DFT results

At the LAK level, an ultrathin sheet of In1 Sb1 Se3 (remark: doubtful) shows a conduction band minimum below the vacuum level of 4.92 eV. At the LAK level, an ultrathin sheet of Hf1 S4 Sn1 shows a conduction band minimum below the vacuum level of 6.09 eV. At the DFT-PBE level, the (11-20) surface of CdMgTe2 (space group P3m1) (7.0 Å film) shows a conduction band minimum below the vacuum level of 3.52 eV. According to rev-vdW-DF2, a sheet of 2H-WS2 (space group P63/mmc) (3 layers) has a conduction band minimum below the vacuum level of 4.24 eV. In the lab, WS2 (R3m) shows an electron affinity of 3.62 eV (film, 1 layer, inverse photoemission with UPS). According to PBE0@PBE, the (11-20) surface of ordered Ga0.5Al0.5P (space group P3m1) (film thickness 3.9 Å) has a conduction band minimum below the vacuum level of 3.15 eV. At the DFT (r2SCAN) level, the (100) surface of rutile GeO2 (space group P42/mnm) (13.3 Å film) shows a conduction band minimum below the vacuum level of 5.92 eV. At the PBE+D3(BJ) level, an ultrathin sheet of ordered Hf0.5Zr0.5S2 (space group C2/m) (2L) shows a conduction band minimum below the vacuum level of 5.30 eV. At the DFT-PBEsol level, the (110) surface of rock-salt PbS (film thickness 12.5 Å) shows a conduction band minimum below the vacuum level of 3.60 eV. In the lab, PbS (Fm-3m) shows an electron affinity of 4.6 eV (300 K). At the DFT-PBE level, the (10-10) surface of hexagonal CdTe (film thickness 16.2 Å) shows a conduction band minimum below the vacuum level of 4.22 eV. In the lab, CdTe (zinc blende, F-43m) shows an electron affinity of 4.28 eV (300 K). At the WC level, the (11-20) surface of SiC2 (space group P-3m1) (4.4 Å film) shows a conduction band minimum below the vacuum level of 4.45 eV. According to HSE06@PBE, the (110) surface of SnSiC2 (space group I-42d) (10.1 Å film) has a conduction band minimum below the vacuum level of 4.39 eV. According to DFT-PBE, the (11-20) surface of N2 Si1 Zn1 (space group R3m) (film thickness 7.7 Å) has a conduction band minimum below the vacuum level of 4.28 eV.